When Al1 Ga1 In3 N5 (Imm2) is calculated with r²SCAN+D3(BJ)+SOC, the mean atomic volume is 13.4 Å^3/atom.
We ran GGA-PBEsol on RbSnInCl6 (P312) and found that its mean atomic volume is 33.3 Å^3/atom.
When Cu1 Nb1 Te2 (P21/m) is calculated with GGA-PBEsol, the mean atomic volume is 21.6 Å^3/atom.
When PdPS (Pbcn) is calculated with rVV10, the mean atomic volume is 19.0 Å^3/atom.
When Al3 Co1 Hf1 Ni2 Zr2 (Amm2) is calculated with HISS, the mean atomic volume is 15.4 Å^3/atom.
We ran HSE on Pb5 S1 Se5 Sn1 (Pm) and found that its mean atomic volume is 28.7 Å^3/atom.
When Cu1 Ga1 Pt2 (I4/mmm) is calculated with GGA-PBEsol, the mean atomic volume is 13.8 Å^3/atom.
When PtS2 (platinum disulfide) (Pnnm) is calculated with GGA-PBEsol, the mean atomic volume is 17.5 Å^3/atom. Measurements on PtS2 (P-3m1) find a volume of 18.26 Å³/atom (diffraction).
We ran MACE-MPA-0 (machine-learned potential) on Nb4Ni (Fmmm) and found that its mean atomic volume is 16.7 Å^3/atom.
When Ge7 Ni2 Os2 Si1 Y4 (Cm) is calculated with HSE (remark: doubtful: this method may have relaxed the cell to another structure than the given one), the mean atomic volume is 18.3 Å^3/atom.
We ran r²SCAN on C1 Ge1 Si1 (I41md) and found that its mean atomic volume is 14.1 Å^3/atom.
We ran r²SCAN on Al1 Co1 Ir2 Y2 (C2/m) and found that its mean atomic volume is 17.2 Å^3/atom.
We ran r²SCAN on Mg1 Ru5 Y6 (Immm) and found that its mean atomic volume is 20.4 Å^3/atom.
We ran r²SCAN on LaRuCoB2 (I-4m2) and found that its mean atomic volume is 14.6 Å^3/atom.
We ran MACE-MPA-0 (machine-learned potential) on Ni4 Pd1 Pt3 (P4mm) and found that its mean atomic volume is 13.4 Å^3/atom.
We ran SevenNet-0 (machine-learned potential) on Co1 Ga4 La1 Rh2 (R-3m) and found that its mean atomic volume is 17.0 Å^3/atom.
We ran PET-OMat-S (machine-learned potential) on Mn6Fe5Ge (Cmmm) and found that its mean atomic volume is 11.5 Å^3/atom.
We ran GGA-PBEsol on Cr1 Mg6 N8 W1 (Cm) and found that its mean atomic volume is 11.9 Å^3/atom.
We ran PET-OMat-S (machine-learned potential) on As2 Sc3 Se1 (C2/c) and found that its mean atomic volume is 20.6 Å^3/atom.
When C1 Hf1 N1 Ti1 (P4/mmm) is calculated with PET-OMAD-S (machine-learned potential), the mean atomic volume is 10.7 Å^3/atom.
We ran rVV10 on Hf2ZrS4Se2 (C2) and found that its mean atomic volume is 24.0 Å^3/atom.
When As1 In4 P1 Sb2 (P3m1) is calculated with GGA-PBEsol, the mean atomic volume is 30.6 Å^3/atom.
When Br1 Cl5 Hg1 In1 Tl1 (P1) is calculated with GGA-PBEsol, the mean atomic volume is 30.5 Å^3/atom.
When Cu1 Pt4 (I4/m) is calculated with HSE, the mean atomic volume is 14.6 Å^3/atom.